Mo3ZrS8 (P-6m2), In-for-Mo substitution (In_Mo) (site 2 of 2), 1 in 9 by HSE06+D3(BJ) -> near-Fermi-level density of states (DOS, window half-width ≈ 0.4 eV) 0.169 states/eV per atom
tantalum monocarbide (I4/mmm), neutral Ta vacancy (V_Ta), under -1.6% of biaxial strain in the (001) plane, 32-atom cell, C-rich by PBEsol -> formation energy 3.0 eV
Al3AgLa3Ge2 (P31m), neutral Ge self-interstitial (Ge_i), 27-atom cell by HSE06 -> near-Fermi-level density of states (DOS, window half-width ≈ 0.4 eV) 0.329 states/eV per atom
CsCl-type LuCd (Pm-3m), (110) surface, 15.3 Å film by r2SCAN+SOC -> specific surface energy 1.2 J/m²
In3AgAu6 (P21/m), neutral antisite Au on the In sublattice (Au_In) (next to 1 Ag and 8 Au), 40-atom cell by r²SCAN -> near-Fermi-level density of states (DOS, window half-width ≈ 0.4 eV) 0.307 states/eV per atom
Ti8NbWN10 (Cmmm) by r²SCAN -> average distance from W to its 6 nearest neighbors 2.147 Å
2H β-CuCNS, Cr-for-Cu substitution (Cr_Cu), 1 in 8 by HSE06 -> theoretical widest gap in the density of states around EF 2.566 eV, theoretical HOMO-LUMO energy gap ΔEHL 2.566 eV, net μ_spin per cell 5 μB, largest local spin magnetic moment μ_spin 4.062 μB; vs experiment: undoped CuCNS (P63mc): band gap 3.6 eV
(001)-oriented Ba2Se3 surface (P-1), 13.0 Å film by PBEsol -> electron affinity χ 2.4 eV
Sc4IrBi2 (C2/c) by r²SCAN -> a-axis lattice constant 12.41 Å, lattice parameter b 11.09 Å, lattice parameter c 5.577 Å
Mg2ZnNiO4 (Pm) by LDA -> near-Fermi-level density of states (DOS, window half-width ≈ 0.4 eV) 0.305 states/eV per atom, spin polarization around the Fermi energy -98.57 %, largest local spin magnetic moment μ_spin 1.516 μB
La3Pt2Ge4 (C2/m), (010) surface, 6.5 Å film by PBEsol -> WF 3.8 eV
TaMoSSe3 (P3m1), neutral Ta interstitial, 48-atom cell by rVV10 -> near-Fermi-level density of states (DOS, window half-width ≈ 0.4 eV) 0.358 states/eV per atom